{"formula": "BeMn3Te4", "sg": "P-4m2", "xc": "PBEsol", "remark": "not the ground state", "volume [Å^3/atom]": 28.1}
{"formula": "Ni9AuBi2", "sg": "P4/mmm", "xc": "LDA", "net magnetic moment μ [μB/atom]": 0.00}
{"formula": "VAu3", "sg": "Pm-3m, no. 221", "case": "spin-parallel state", "xc": "r2SCAN", "density of states within about 0.4 eV of the Fermi energy [states/eV per atom]": 0.850, "spin polarization around the Fermi energy [%]": 56.79, "highest spin moment of any atom [μ_B]": 2.735}
{"formula": "MgTl2CdF6", "sg": "P4/mmm", "case": "at 6 GPa", "xc": "LDA", "effective mass of electrons [m0]": 0.45}
{"formula": "BaRu2SiP", "sg": "I4mm, no. 107", "xc": "BLYP", "remark": "doubtful: it includes the strain energy of another functional's geometry", "enthalpy of formation [eV atom⁻¹]": -0.72}
{"formula": "InTaO4", "sg": "Cmcm", "xc": "HSE06", "computed VBM–CBM gap [eV]": 4.71}
{"formula": "Zr4AlIn", "sg": "Pmma, no. 51", "xc": "PBEsol", "volume [Å^3/atom]": 20.8}
{"formula": "Sn3Ge2Si", "sg": "P3m1, no. 156", "case": "(0001) in-plane biaxial strain of +0.75%", "xc": "PBEsol", "density of states within about 0.4 eV of the Fermi energy [states/eV per atom]": 0.158, "E_strained − E_unstrained [meV per atom]": 0.961, "mean in-plane stress σ∥ (positive = tensile) [GPa]": 0.762}
{"formula": "Pd5Hf", "sg": "Cmmm", "xc": "SOGGA", "density of states within about 0.2 eV of the Fermi energy [states/eV per atom]": 0.458}
{"formula": "LaRuPbSi", "sg": "P21/m, no. 11", "xc": "LDA", "density of states within about 0.2 eV of the Fermi energy [states/eV per atom]": 0.437}
{"formula": "HgAsP", "sg": "C2, no. 5", "case": "-1.2% [010] uniaxial strain", "xc": "HSE06", "density of states within about 0.2 eV of the Fermi energy [states/eV per atom]": 0.230}
{"formula": "BeAs2", "sg": "C2/c", "case": "at 16 GPa", "xc": "revTPSS", "remark": "doubtful: the gap is so narrow that the bands may be inverted", "hole eff. mass (directional harmonic avg.) [m0]": 0.159}
{"formula": "Cs2MnCl4", "sg": "I4/mmm, no. 139", "xc": "PBEsol", "remark": "not the ground state", "enthalpy of formation [eV atom⁻¹]": -1.68, "measured": "Cs2MnCl4 (phase not stated): formation enthalpy = -333.8 kcal/mol (298 K, solution calorimetry)"}
{"formula": "FePd2Co2Pt4", "sg": "Cm, no. 8", "case": "constrained to the FeCu2Co2Pt4 lattice", "xc": "r2SCAN", "average nearest-neighbour interatomic distance [Å]": 2.608, "average distance from the Pd site to its 12 nearest neighbors [Å]": 2.670}
{"formula": "Hf2Te", "sg": "C2/m, no. 12", "case": "(001) in-plane biaxial strain of +1%", "xc": "PBEsol", "density of states within about 0.4 eV of the Fermi energy [states/eV per atom]": 0.742, "E_strained − E_unstrained [meV per atom]": 2.082, "mean in-plane stress σ∥ (positive = tensile) [GPa]": 1.551}
{"formula": "K2TiBr4I2", "sg": "C2/m, no. 12", "case": "at 3 gigapascals", "xc": "r2SCAN", "remark": "doubtful", "effective mass of electrons [m0]": 1.46}
{"formula": "Pt7Si", "sg": "Fm-3m, no. 225", "xc": "PBEsol", "enthalpy of formation [eV atom⁻¹]": -0.19}
{"formula": "In2Ga2PSb3", "sg": "P-4m2, no. 115", "case": "constrained to the In2Al2PSb3 lattice", "xc": "r2SCAN", "Voigt–Reuss–Hill shear modulus [GPa]": 29.85, "isotropic Young's modulus in the Voigt–Reuss–Hill (VRH) scheme [GPa]": 74.85, "C11 [GPa]": 95.45, "C12 [GPa]": 19.82, "C13 [GPa]": 36.81, "C33 [GPa]": 78.48}
{"formula": "ScNbRuIn", "sg": "P4mm, no. 99", "xc": "r2SCAN", "density of states within about 0.2 eV of the Fermi energy [states/eV per atom]": 0.749, "mean Fermi speed [10⁵ m/s]": 2.521}
{"formula": "PtCo3Ni", "sg": "R3m, no. 160", "xc": "HSE06", "remark": "doubtful: the cell isn't fully relaxed", "density of states within about 0.2 eV of the Fermi energy [states/eV per atom]": 0.310, "spin polarization around the Fermi energy [%]": -17.98, "highest spin moment of any atom [μ_B]": 2.230}
{"formula": "FePd2Ni", "sg": "I4/mmm, no. 139", "xc": "EAM (force field)", "C44 [GPa]": 83.56, "Poisson's ratio (Voigt–Reuss–Hill average)": 0.368, "polycrystalline longitudinal elastic wave velocity vl [km s⁻¹]": 4.784, "isotropic aggregate VS [km s⁻¹]": 2.187, "θD^el [K]": 310.1}
{"formula": "HfCuIn", "sg": "P-62m, no. 189", "xc": "r2SCAN", "volume [Å^3/atom]": 18.0}
{"formula": "MgHg3S4", "sg": "R3m, no. 160", "case": "(0001) in-plane biaxial strain of +2.4%", "xc": "HSE06", "unit-cell edge length a [Å]": 4.253, "lattice parameter c [Å]": 39.71, "density ρ [g/cm^3]": 6.042, "average nearest-neighbour interatomic distance [Å]": 2.544, "shortest Mg–X distance (X in the first shell) [Å]": 2.455, "longest center-to-vertex distance in the Mg coordination polyhedron [Å]": 2.533}
{"formula": "Ag2CuAl3", "sg": "P4/mmm", "xc": "LDA", "density of states within about 0.2 eV of the Fermi energy [states/eV per atom]": 0.362}
{"formula": "BaZrTi2O7", "sg": "C2", "xc": "mBJ", "effective mass of electrons [m0]": 2.12}
{"formula": "Mn5Fe2Pt7", "sg": "P4/mmm, no. 123", "xc": "PBEsol", "remark": "not the ground state", "density of states within about 0.4 eV of the Fermi energy [states/eV per atom]": 0.787, "spin polarization around the Fermi energy [%]": -21.85, "C11 [GPa]": 189.0, "C12 [GPa]": 242.3, "C13 [GPa]": 150.8, "C33 [GPa]": 296.9}
{"formula": "SnGeSe2", "sg": "Pm, no. 6", "case": "+1.5% [010] uniaxial strain", "xc": "rev-vdW-DF2", "hole eff. mass (directional harmonic avg.) [m0]": 0.360, "E_strained − E_unstrained [meV per atom]": 0.805, "uniaxial stress σ (positive in tension) [GPa]": 0.680}
{"formula": "BaSr4Mg", "sg": "Amm2", "xc": "BEEF-vdW", "remark": "doubtful: it includes the strain energy of another functional's geometry", "enthalpy of formation [eV atom⁻¹]": 0.05}
{"formula": "wurtzite ZnTe", "sg": "P63mc, no. 186", "xc": "PBEsol", "computed minimum direct band gap [eV]": 1.266, "measured": "ZnTe (P63mc): band gap = 2.3 eV (nanostructure, micro-photoluminescence of single nanowires at room temperature)"}
{"formula": "Li3MgIr4Zn4", "sg": "Cm, no. 8", "xc": "r2SCAN+D3(BJ)-ATM+SOC", "volume [Å^3/atom]": 13.5}
{"formula": "C6H10Cl4N4Pt", "sg": "P-1, no. 2", "case": "at 1 gigapascals", "xc": "rVV10", "effective mass of electrons [m0]": 2.46}
{"formula": "YScIn6", "sg": "P4/mmm", "xc": "LDA", "volume [Å^3/atom]": 22.2}